Calculations on Sc3CoPt2 (space group P4/mmm, no. 123) with GGA-PBEsol (remark: without LO-TO splitting) yield a highest-frequency Γ mode without LO–TO splitting of 288 cm^-1. With HSE, we obtain for GeSe2O6 (space group P21/c, no. 14) (+1% biaxial strain parallel to (100), zero out-of-plane strain) a computed band gap of 5.72 eV. Measurements on unstrained GeSe2O6 (P21/c) find a band gap of 5.27 eV (powder, optical diffuse reflectance). With SCAN+rVV10, we obtain for WVSe2Te2 (space group P3m1) a volume of 22.9 Å^3/atom. Calculations on Mg2Cd3S5 (space group Imm2, no. 44) with DFT-LDA (remark: doubtful: it includes the strain energy of another functional's geometry) yield a formation enthalpy of -1.00 eV atom⁻¹. With r²SCAN, we obtain for MoAs2 (molybdenum diarsenide) (space group C2/m, no. 12) a Mo-site bond length averaged over the 11 nearest neighbours of 2.802 angstrom. With GGA-PBEsol, we obtain for AlAs (aluminum arsenide) (under biaxial strain of +0.75% in the (001) plane) a volume of 23.1 Å^3/atom. Measurements on unstrained AlAs (F-43m) find a volume of 22.67 Å³/atom (diffraction). With GGA-PBEsol, we obtain for Ga5PAs2Sb2 (space group Imm2) a lowest Γ-point phonon frequency excluding acoustic modes (imaginary reported as negative) of 50.42 cm^-1. With r²SCAN, we obtain for Ba2CoAuN (space group P4/mmm) (at 1.5 GPa) a volume of 22.9 Å^3/atom. With HSE12, we obtain for CdGaAlSSe3 (space group P1) (-1% biaxial strain in the (001) plane) a lowest Γ-point phonon frequency excluding acoustic modes (imaginary reported as negative) of 67.64 cm^-1. With PET-OMat-S (machine-learned potential), we obtain for NaMgSb (space group F-43m, no. 216) a formation enthalpy of -0.44 eV atom⁻¹. Calculations on TiRhCu2 (space group P4/nmm) with HSE yield an average DOS within approximately ±0.2 eV of the Fermi level of 0.445 states/eV per atom. Calculations on NaSrIrH6 (space group P3m1, no. 156) with r²SCAN yield a ρ of 5.043 g/cm^3, an average nearest-neighbor distance ⟨dNN⟩ of 1.847 angstrom, a unit-cell parameter a of 5.036 angstrom, a unit-cell parameter c of 4.631 angstrom and a Sr-site bond length averaged over the 15 nearest neighbours of 2.782 angstrom. Calculations on MoIr2Al (space group P4/mmm) with MACE-MPA-0 (machine-learned potential) yield a formation enthalpy of -0.59 eV atom⁻¹. Calculations on Fr2AgYBr2Cl4 (space group I4/mmm, no. 139) with GGA-PBEsol yield a bulk modulus B0 of 28 GPa. Calculations on InSnSb (space group P3m1) (-1.5% uniaxial strain along [0001]) with HSEsol+SOC (remark: doubtful) yield a mean Fermi velocity ⟨vF⟩ of 10.03 10⁵ m/s. Calculations on CaGe2Zn2 (space group I4/mmm, no. 139) with r²SCAN yield a volume of 19.2 Å^3/atom. As measured, it has a volume of 19.23 Å³/atom (diffraction).